Q: What does DFT-HSE06 give for GaAl3N4 (space group Pmn21)?
A: The enthalpy of formation is -1.27 eV/atom.

Q: What does r2SCANh give for rhombohedral CaHf(BO₃)₂ (space group #148) (remark: without LO-TO splitting)?
A: The top zone-centre optical mode is 1264 cm⁻¹.

Task: estimate the strained cells' stresses (r2SCAN) result for Pb2SeS (space group R-3m).
Answer: P-wave modulus (AMSET input) 95 GPa

Task: estimate the DFT-HSE06 result for AlSiO3 (space group P-31m).
Answer: calculated smallest direct band-gap energy Eg,dir 7.25 eV

Task: estimate the HSE06, on the structure from r2SCANh result for tetragonal Sc₂MoO₆ (space group #136).
Answer: high-frequency dielectric constant (HSE06) 5.05

Q: What does DFT-r2SCAN give for orthorhombic CaCuAs(410) (space group #62)?
A: The IP is 3.78 eV.

When Cd2ZnSe3 (alloy, P63mc) is measured, the band gap is 1.99 eV (295 K, photoluminescence).
Q: What does HSEsol give for orthorhombic Cd₂ZnSe₃ (space group #44)?
A: The calculated smallest direct band-gap energy Eg,dir is 1.61 eV, the calculated band gap including spin-orbit coupling is 1.49 eV, the density is 5.63 g/cm^3 and the ΔE vs. competing phases is 8 meV per atom.

Q: What does DFT-HSE06 give for tetragonal Mg₂Zn₃SeS₄ (space group #119)?
A: The net magnetic moment μ is 0.00 μ_B/atom.

Q: What does DFT-r2SCAN give for cubic Ca₃La₂Ge₃O₁₂ (space group #230)?
A: The high-frequency dielectric constant ε∞ (r2SCAN) is 3.48.

Task: estimate the DFT-r2SCAN result for Gd5Ru2O12 (space group C2/m).
Answer: phonon mean free path at 50% cumulative lattice thermal conductivity at 300 K (BTE, r2SCAN) 74.5 nm and four-phonon contribution to the total scattering rate of heat-carrying phonons at 300 K (BTE, r2SCAN) 3.0 %

Experiment gives Cu2ZnGeTe4 (I-42m) a density of 6.067 g/cm³ (stannite, 300 K, X-ray).
Task: estimate the DFT-r2SCAN result for stannite-type Cu₂ZnGeTe₄.
Answer: density 5.92 g/cm^3, ΔE vs. competing phases 12 meV per atom and atomization energy per atom 3.01 eV/atom

Task: estimate the Boltzmann equation in r2SCAN+U result for monoclinic SrW₂O₆ (space group #12).
Answer: wave-like tunneling fraction of the lattice thermal conductivity at 300 K from the Boltzmann transport equation with r2SCAN+U 4.63 % and average frequency-normalised phonon broadening at 300 K at the r2SCAN+U level 2.1 %

Q: What does r2SCAN, from the optical spectrum give for orthorhombic Co₂CuGe₂ (space group #62) (wavelength: 633, thickness: 10)?
A: The intraband plasma energy ħω_p is 2.85 eV.

Q: What does HSE06, of the electrons alone, at long wavelengths give for Ca3MoO6 (space group R-3)?
A: The birefringence magnitude is 0.042 and the refractive index is 1.925.

Q: What does DFT-HSE06 give for monoclinic AgZnInSe₃ (space group #8)?
A: The calculated band gap Eg is 0.95 eV.

Q: What does r2SCAN+rVV10 give for LaSeBr (space group P21/c)?
A: The enthalpy of formation is -2.31 eV/atom.

Q: What does DFT-r2SCAN give for tetragonal Ta₃Ir₄Al (space group #123)?
A: The elastic shear modulus is 127 GPa and the elastic modulus is 332 GPa.

Task: estimate the r2SCAN's bands fitted to HSE06's (with spin-orbit coupling) result for trigonal InGeSe₃ (space group #162) (temperature: 600, bands: hse06, doping: 19).
Answer: HSE06+SOC band gap of the bands used (negative for band overlap) 1.38 eV

Experimentally, Pd (Fm-3m) has a volume of 14.71 Å³/atom (diffraction).
Q: What does DFT-r2SCAN give for face-centered cubic Pd?
A: The volume is 15.0 Å³ per atom.

Q: What does DFT-r2SCAN give for Tb3Ni6Ga2 (space group Im-3m)?
A: The volume is 15.7 Å³ per atom.

Q: What does DFT-r2SCAN give for trigonal Li₂HfN₂(0001) (space group #164)?
A: The IP is 2.30 eV.

Q: What does DFT-r2SCAN give for orthorhombic TbRhSb (space group #62)?
A: The B0 is 121 GPa.

Task: estimate the DFT-r2SCAN result for rhombohedral Pr₂Ni₃Rh (space group #166).
Answer: density 9.25 g/cm^3, ΔE vs. competing phases 34 meV per atom and electronic DOS g(EF) 0.84 per eV per atom

Task: estimate the perturbation theory (r2SCAN) result for chalcopyrite LiInSe₂.
Answer: high-frequency dielectric constant ε∞ used in the AMSET calculation 5.4